Calculated properties

Compound; Space group; System; Functional; Remark; Result; lab value
tetragonal Pt3Ni2Ag; No. 123; -; MS0; doubtful; heat of formation -0.11 eV/atom; -
tetragonal PtGe; No. 129; -; DFT (PBEsol); -; ρλ along the c-axis 20.73 10⁻¹⁶ Ω m²; -
MgCu2SiTe4; I-42m; -; DFT (PBEsol); -; calculated lowest direct band-gap energy E_dir 0.708 eV; -
cubic K2TiF6; No. 225; -; DFT (PBEsol); -; volume 15.7 A^3/atom; K2TiF6 (P-3m1): volume = 14.63 Å³/atom (diffraction)
Ti5Nb; P-62m; -; PET-OMAD-S (machine-learned potential); doubtful: the cell is unstable against strain in DFT; "C44 35.80 GPa; Poisson's ratio (Hill) 0.333; longitudinal wave velocity of the polycrystalline aggregate 5.670 km/s; polycrystalline transverse sound velocity 2.840 km/s; θ_D from elastic constants 369.6 K"; -
rhombohedral NaGaO2; No. 166; (0001) plane strained biaxially by +2%; r2SCAN+rVV10; -; "strain energy per atom 9.341 meV/atom; direction-averaged in-plane stress σ_ip (positive for tension) 7.169 GPa"; -
stannite Ag2CdSnSe4; -; -; PET-OMat-S (machine-learned potential); without LO-TO splitting; maximum zone-center phonon frequency (no LO-TO splitting) 210 1/cm; -
Fr2CsHF2; C2/m; -; r2SCAN+D3(BJ)-ATM; -; hole effective mass (harmonic mean over directions) 8.347 mₑ; -
monoclinic CuAlGaS3Br; No. 8; applied [001]–[010] shear of +4.5%; DFT (PBEsol); doubtful; "average electronic part of the relative permittivity 6.231; isotropically averaged refractive index n(λ → ∞) 2.496"; -
orthorhombic Mg2ZrO4; No. 74; -; r2SCAN meta-GGA; without LO-TO splitting; maximum zone-center phonon frequency (no LO-TO splitting) 673 1/cm; -
monoclinic Zn8Sn3GeO16; No. 8; -; HSE06 hybrid DFT; -; calculated energy band gap 2.04 eV; -
cubic MgZnRb2F6; No. 225; -; PET-MAD-S 1.6 (machine-learned potential); -; volume 13.6 A^3/atom; -
BaFeO3; Pm-3m; -2.25% biaxial strain in the (001) plane; HSE06 hybrid DFT; -; "near-Fermi-level density of states (DOS, window half-width ≈ 0.2 eV) 0.086 states/eV per atom; spin polarization near E_F 100 %; maximum site-projected spin moment 3.665 Bohr magnetons; strain energy per atom 11.07 meV/atom; direction-averaged in-plane stress σ_ip (positive for tension) -6.597 GPa"; -
tetragonal Zr2TiNbGe2; No. 115; -; r2SCAN+SOC; -; "near-Fermi-level density of states (DOS, window half-width ≈ 0.4 eV) 0.561 states/eV per atom; ΔH_mix relative to ZrTiGe (P4/nmm) and ZrNbGe (P4/nmm) -14.38 meV/atom"; -
tetragonal K5InO2S; No. 123; -; DFT (PBEsol); -; heat of formation -0.98 eV/atom; -
LuCuOS; Cmme; -; r2SCAN meta-GGA; without LO-TO splitting; maximum zone-center phonon frequency (no LO-TO splitting) 574 1/cm; -
trigonal ordered Ge0.125Si0.875; No. 156; -; GFN1-xTB (tight binding); -; volume 22.3 A^3/atom; -
hexagonal Nb2PtAl3; No. 194; constrained to the Nb2NiAl3 lattice; r2SCAN meta-GGA; -; near-Fermi-level density of states (DOS, window half-width ≈ 0.4 eV) 0.360 states/eV per atom; -
PdMgSn; F-43m; -; PET-OMAD-S (machine-learned potential); -; heat of formation -0.56 eV/atom; -
tetragonal Mo3In; No. 123; constrained to the Ta3In lattice; DFT (PBEsol); -; "near-Fermi-level density of states (DOS, window half-width ≈ 0.2 eV) 0.720 states/eV per atom; avg. Fermi velocity v_F 3.029 10⁵ m/s; Drude plasma energy ħω_p averaged over directions 3.602 eV; unscreened plasma energy in the basal plane 4.061 eV; intraband plasma energy for polarisation parallel to the c axis 2.440 eV; direction-averaged ρλ 16.48 10⁻¹⁶ Ω m²"; -
orthorhombic CaYIr2Ga; No. 44; applied [001]–[100] shear of +1.5%; DFT (PBEsol); -; calculated energy band gap 0.00 eV; -
BaPt4Al; F-43m; -; HSE06 hybrid DFT; -; calculated energy band gap 0.00 eV; -
rhombohedral K3SbS3; No. 160; -; DFT-LDA; -; m_e* 0.74 mₑ; -
orthorhombic In3GaP3As; No. 38; (001) plane strained biaxially by +2%; SevenNet-0 (machine-learned potential); -; volume 26.1 A^3/atom; -